DFT results

[SevenNet-l3i5 (machine-learned potential)] rhombohedral Li2Br3 (R-3c, #167) (remark: doubtful: it relaxed to a cell whose proportions differ from the given one's by over 8%): mean atomic volume = 25 Å³/atom
[revPBE] rhombohedral Ga2InScO6 (R3, #146), R3 atomic arrangement with 75% mixed pairs (remark: doubtful: it includes the strain energy of another functional's geometry): total energy minus that of the R3 configuration in which 25% of pairs are unlike = 13.53 meV per atom
[r2SCAN] orthorhombic Al3O4 (Imma, #74), 3 GPa: DOS within ~0.4 eV of E_F = 0.174 states/eV per atom
[PBEsol] rhombohedral Co3Ta (R-3m, #166), 15 GPa: mean atomic volume = 11 Å³/atom; vs expt.: Co3Ta (R-3m) at ambient pressure: volume = 12.21 Å³/atom (diffraction)
[r2SCAN] perovskite MnRbF3 (Pm-3m, #221), ε_biax = +1.6% in the (001) plane: mean atomic volume = 15 Å³/atom
[PBE] trigonal AlGaBN3 (P3m1, #156), 6 GPa: (V − V_0)/V_0 = -2.666 %
[SCAN] tetragonal Fe2KSb2 (I4/mmm, #139), in the KFe2As2 lattice: net spin moment = 0.6 μB/atom
[r2SCAN] orthorhombic Si7C (Amm2, #38): DOS within ~0.2 eV of E_F = 0.055 states/eV per atom
[GFN1-xTB (tight binding)] trigonal WSeS (P-3m1, #164) (remark: doubtful: it relaxed to a cell whose proportions differ from the given one's by over 8%): mean atomic volume = 18 Å³/atom
[PBE] rhombohedral ZnCdSSe (R3m, #160), in the HgZnSSe lattice: C33 = 95.29 GPa, C44 = 18.50 GPa
[revTPSS] TiSnSi2O8 (Immm): calculated smallest direct gap = 2.103 eV
[PBEsol] tetragonal GaLiO2 (P4_12_12, #92), in the LiAlO2 lattice: static dielectric constant = 6; vs expt.: unstrained GaLiO2 (Pna21): static permittivity = 8.5 (for longitudinal-wave transducer element)